Compound	Symmetry	Functional	Highest spin moment of any atom [Bohr magnetons]	experiment
MnS (manganese sulfide)	Cmc2_1	DFT-LDA	3.596	MnS (Fm-3m): ordered moment 4.54 μB (for Mn, at 4.2 K, by neutron diffraction)